Computed values

| Formula | Space group | Case | Theory | Remark | Calculated E_g^dir [eV] | experiment |
|---|---|---|---|---|---|---|
| rhombohedral ordered AlP₀.₅Sb₀.₅ | R3m | at a pressure of 2 GPa | DFT (PBE) | - | 0.459 | - |
| SnSSe | - | 2D sheet | DFT (PBEsol) | - | 0.924 | - |
| trigonal SnZn₂O₃ | P3m1 | - | DFT (PBE) | doubtful: the gap is so narrow that the bands may be crossed or inverted | 0.578 | - |
| trigonal CaZn₂P₂ | P-3m1 | - | DFT (PBE) | - | 1.095 | - |
| hexagonal WSi₂ (tungsten silicide) | P6₄22 | at the lattice parameters of CrSi₂ | HSE06 hybrid DFT | - | 1.309 | - |
| MoO3 | Pna21 | +0.75% shear strain between [001] and [010] | HSE06@PBE | - | 3.237 | MoO3 (orthorhombic alpha-MoO3, Pnma): smallest direct gap 3.2 eV (nanostructure, diffuse reflectance spectroscopy) |
| tetragonal Rb₃TiF₇ | P4/mbm | - | HSE06 hybrid DFT | - | 4.971 | - |
| Li3AsO4 | Pmn21 | +1.5% biaxial strain in the (001) plane, other dimensions held | HSE06@PBE | - | 6.081 | - |
| anatase hafnium(IV) oxide | - | (001) biaxial strain, ε = -1% | GW (G0W0 from PBEsol) | - | 6.872 | unstrained HfO2 (monoclinic, P21/c): smallest direct gap 5.61 eV (powder, 300 K, diffuse reflectance) |
| monoclinic SiO₂ (silicon(IV) oxide) | C2/m | - | DFT (PBEsol) | - | 5.756 | SiO2 (P42/mnm): optical gap 8.75 eV (single crystal, 290 K, optical absorption threshold) |
| ZrTe₂ (zirconium(IV) telluride) | - | 2D sheet | HSE06@PBE | - | 1.270 | - |
| SnHfO4 | F-43m | - | DFT-LDA | - | 3.811 | - |